First-principles data

DFT (PBEsol) run on MAX-phase InZr2N, S_N center, 1 out of 8 finished: substitution energy = 1.4 eV
DFT (PBEsol) run on infinite-layer NiPrO2 finished: lattice constant a = 3.846 Å, lattice constant c = 3.199 Å, density = 8.127 g/cm³, mean distance to the nearest neighbour = 2.068 Å, mean distance from O to its 2 nearest neighbours = 1.923 Å [measured: a = 3.94, c = 3.284 Å (infinite-layer tetragonal, 300 K, powder XRD)]
EAM (force field) run on NiPdPtMo in No. 99 (remark: doubtful: it relaxed to a cell whose proportions differ from the given one's by over 8%) finished: bulk modulus = 162 GPa
DFT (PBEsol) run on Ga6Mg2Ba in No. 71, (100) slab, 4.3 Å thick finished: computed band gap = 0.0 eV
HSE06 hybrid DFT run on SnCd2O4 in No. 12, neutral Vac_Cd center, calculated in a cell of 28 atoms finished: computed gap between filled and empty levels = 0.343 eV, net spin moment of the cell = 2 μB, largest spin moment on one atom = 0.630 μB
DFT (PBEsol) run on RuMgAs in No. 189 finished: density of states within about 0.2 eV of the Fermi level = 0.408 states/eV per atom, shear modulus (Hill average) = 58.88 GPa, Young's modulus (Hill average) = 155.6 GPa, elastic constant C11 = 248.6 GPa, elastic constant C12 = 101.0 GPa, elastic constant C13 = 114.6 GPa
evGW@r²SCAN run on BaBr2 in No. 157 finished: computed widest gap near the Fermi level = 6.495 eV, computed gap between filled and empty levels = 6.495 eV
r2SCAN meta-GGA run on ordered Mg0.5Cd0.25Zn0.25O in No. 65 (remark: doubtful: it includes the strain energy of another functional's geometry) finished: energy of mixing from Cd3ZnO4 and Mg3ZnO4 in the Cmmm structure = 57.66 meV/atom
DFT-LDA run on NaIBr2 in No. 194, (11-20) slab, 11.5 Å thick finished: ionization potential = 5.9 eV
HISS run on NiRh8 in No. 139, (001) slab, 7.5 Å thick finished: density of states within about 0.2 eV of the Fermi level = 1.032 states/eV per atom
r²SCAN+rVV10 run on Al3As2Sb in P63mc, (10-10) surface, 10.7 Å film finished: electron affinity = 3.8 eV
r2SCAN meta-GGA run on Si3Ge in Fmm2 finished: density = 2.981 g/cm³, mean distance to the nearest neighbour = 2.362 Å, mean distance from Si to its 4 nearest neighbours = 2.375 Å, mean distance from Ge to its 4 nearest neighbours = 2.405 Å
BEEF-vdW run on Bi2AcLi2Rb in No. 164, (11-20) slab, 7.3 Å thick (remark: doubtful: it includes the strain energy of another functional's geometry) finished: surface energy = 0.5 J/m²
PBEsol+U+SOC run on Mn2MgF6 in No. 148, (0001) slab, 10.1 Å thick finished: electron affinity = 3.5 eV
DFT (PBEsol) run on Pd4Si, (101) slab, film thickness ~9 Å finished: density of states within about 0.2 eV of the Fermi level = 0.446 states/eV per atom
MACE-MPA-0 (machine-learned potential) run on Ag5Hg4 in No. 139 finished: energy of formation = 0.1 eV per atom
r2SCAN meta-GGA run on Ba2KO6I in No. 148, Ca_K center, 1 out of 4 finished: lattice constant a = 6.142 Å, lattice constant c = 14.75 Å, mean distance from the doped site to its 6 nearest neighbours = 2.353 Å, change in volume per atom = -1.268 %
r2SCAN meta-GGA run on Ca2VO4 in Pbam, (010) surface, 4.6 Å film finished: ionization potential = 2.9 eV
PET-OMat-S (machine-learned potential) run on Ga2Co3Mn in No. 164, neutral Co_Ga center (site 1 of 3), relative to the pure elements, supercell of 36 atoms finished: defect formation energy = 1.4 eV
DFT (PBEsol) run on Cu2SiS2Se in No. 44, (010) slab, 16.5 Å thick finished: surface energy = 0.4 J/m²
HSE06 hybrid DFT run on NaCd2InS4 in I-42m, (100) surface, 15.1 Å film finished: surface energy = 0.6 J/m²
PET-OMat-S (machine-learned potential) run on Ga5Sr in No. 191 finished: energy of formation = -0.3 eV per atom
optB88-vdW run on Pb7S2Te5 in No. 2, Al_Pb center (next to 6 Te), 1 out of 14 (remark: doubtful: it includes the strain energy of another functional's geometry) finished: substitution energy = 0.5 eV
r2SCAN meta-GGA run on CoTiSi in No. 11, (010) slab, 3.6 Å thick (remark: doubtful) finished: net moment = 0.2 μB per atom
DFT (PBEsol) run on Mn3Na2Cl8 in No. 166, I_Cl center (3-fold site), 1 out of 16 finished: net spin moment of the cell = 30 μB, largest spin moment on one atom = 4.332 μB
DFT (PBEsol) run on HfVO4 in P21/c finished: net moment = 0.2 μB per atom
HISS+SOC run on zircon VLuO4 finished: computed smallest direct gap = 5.305 eV [measured: band gap = 3.87 eV (luminescence excitation spectra)]
HSE06 hybrid DFT run on ordered LiBSe1.5S0.5 in No. 5 finished: energy of mixing from LiBSe2 and LiBS2 in the I-42d structure = 2.663 meV/atom, hole mass (harmonic mean over directions) = 0.398 m_e
r2SCAN meta-GGA run on Cu3NiCo in No. 107, (110) slab, 5.3 Å thick finished: work function = 4.6 eV
PBEsol+SOC run on Sn2In, (001) slab, ~7 Å thick, outermost Sn replaced by Pb finished: work function = 3.7 eV
PET-MAD-S 1.6 (machine-learned potential) run on Ru2V5 in No. 12, (100) slab, 13.9 Å thick finished: surface energy = 3.3 J/m²
HSE06 hybrid DFT run on ordered In0.5Al0.5Sb in No. 160, neutral Vac_In center (site 2 of 2), calculated in a cell of 32 atoms finished: computed widest gap near the Fermi level = 0.851 eV, computed gap between filled and empty levels = 0.000 eV